1. Ga2AlAsP4 (space group Amm2): MS1 cell volume per atom 21.3 Å³/atom
2. RhPdZnAl (space group P4mm, no. 99), P = 12 GPa: LDA cell volume per atom 12.5 Å³/atom
3. BeZnTeSe (space group Cc): r2SCAN cell volume per atom 22.5 Å³/atom
4. ZrPtS3Te (space group P3m1, no. 156), (0001) in-plane biaxial strain of -1%: r2SCAN+D3(BJ) cell volume per atom 22.6 Å³/atom
5. IrPtCuGa (space group F-43m, no. 216): HSEsol+SOC cell volume per atom 13.2 Å³/atom
6. Fe2PtPd (space group P4/mmm, no. 123), (001) in-plane biaxial strain of +2.4%: LDA cell volume per atom 13.2 Å³/atom
7. Sn2PtS3Se3 (space group P3m1, no. 156), uniaxial strain ε = -2.4% along [0001]: r2SCAN+D3(BJ) cell volume per atom 22.6 Å³/atom
8. Fe2O3 (space group R-3c, no. 167): BEEF-vdW cell volume per atom 8.9 Å³/atom; vs expt.: volume = 10.06 Å³/atom (diffraction)